Mg2HfTiO6 (R3) by evGW0 from PBE => minimum vertical QP gap in eigenvalue-only self-consistent GW with fixed W (evGW0) 6.83 eV
B₃O₄F (Cmc2₁) by evGW0 from r²SCAN => minimum vertical QP gap in eigenvalue-only self-consistent GW with fixed W (evGW0) 11.99 eV
K₂PdBrF₃ (Amm2) by evGW0 from r²SCAN => minimum vertical QP gap in eigenvalue-only self-consistent GW with fixed W (evGW0) 4.62 eV
Pt₂SeBr₂ (C2/c) by evGW0 from PBE => minimum vertical QP gap in eigenvalue-only self-consistent GW with fixed W (evGW0) 1.76 eV
MgPtO3 (R-3) by evGW0 from PBE => minimum vertical QP gap in eigenvalue-only self-consistent GW with fixed W (evGW0) 4.22 eV
Cs₂AgAlC₆ (Imm2) by evGW0 from PBE => minimum vertical QP gap in eigenvalue-only self-consistent GW with fixed W (evGW0) 5.68 eV
KClO4 (P41212) by evGW0 from r²SCAN => minimum vertical QP gap in eigenvalue-only self-consistent GW with fixed W (evGW0) 10.42 eV [experiment: KClO4 (Pnma): band gap 6.0 eV (approximate value)]
anti-CdCl2-type Cs2O (R-3m) by evGW0 from PBE => minimum vertical QP gap in eigenvalue-only self-consistent GW with fixed W (evGW0) 3.12 eV [experiment: smallest direct gap 2.2 eV (powder, 4.2 K, optical absorption)]
Mg₂ZnP₂ (P3m1) by evGW0 from PBE => minimum vertical QP gap in eigenvalue-only self-consistent GW with fixed W (evGW0) 2.15 eV
CaAl2O(BO3)2 (R-3c) by evGW0 from r²SCAN => minimum vertical QP gap in eigenvalue-only self-consistent GW with fixed W (evGW0) 8.72 eV
chalcopyrite In₀.₅Ga₀.₅P by evGW0 from r²SCAN => minimum vertical QP gap in eigenvalue-only self-consistent GW with fixed W (evGW0) 2.08 eV [experiment: In0.5Ga0.5P (alloy, F-43m): band gap 1.9 eV (298 K, direct, random alloy (disordered Ga/In))]
KZnP (P63/mmc) by evGW0 from r²SCAN => minimum vertical QP gap in eigenvalue-only self-consistent GW with fixed W (evGW0) 2.06 eV
germylrubidium (Pnma) by evGW0 from r²SCAN => minimum vertical QP gap in eigenvalue-only self-consistent GW with fixed W (evGW0) 4.88 eV
Ba₂MgB₆O₁₂ (R3̄m) by evGW0 from r²SCAN => minimum vertical QP gap in eigenvalue-only self-consistent GW with fixed W (evGW0) 9.11 eV
elpasolite K₂LiScF₆ by evGW0 from PBE => minimum vertical QP gap in eigenvalue-only self-consistent GW with fixed W (evGW0) 12.43 eV
orthorhombic sodium hydroxide by evGW0 from r²SCAN => minimum vertical QP gap in eigenvalue-only self-consistent GW with fixed W (evGW0) 7.27 eV
α-cadmium sulfate by evGW0 from PBE => minimum vertical QP gap in eigenvalue-only self-consistent GW with fixed W (evGW0) 6.77 eV
K₄Te₂(CO₃) (P6̄m2) by evGW0 from PBE => minimum vertical QP gap in eigenvalue-only self-consistent GW with fixed W (evGW0) 3.66 eV
Ca₂VN₃ (C2/c) by evGW0 from r²SCAN => minimum vertical QP gap in eigenvalue-only self-consistent GW with fixed W (evGW0) 3.27 eV
Li₅GeN₃ (Imm2) by evGW0 from PBE => minimum vertical QP gap in eigenvalue-only self-consistent GW with fixed W (evGW0) 3.64 eV
LiB₄F₁₃ (P1) by evGW0 from PBE => minimum vertical QP gap in eigenvalue-only self-consistent GW with fixed W (evGW0) 15.06 eV
Li₂MoS₄ (I4̄2m) by evGW0 from r²SCAN => minimum vertical QP gap in eigenvalue-only self-consistent GW with fixed W (evGW0) 3.46 eV
HfZr2O6 (P42/nmc) by evGW0 from PBE => minimum vertical QP gap in eigenvalue-only self-consistent GW with fixed W (evGW0) 6.38 eV
CaSnN₂ (R3̄m) by evGW0 from r²SCAN => minimum vertical QP gap in eigenvalue-only self-consistent GW with fixed W (evGW0) 2.91 eV [experiment: band gap 2.3 eV (UV-vis diffuse reflectance)]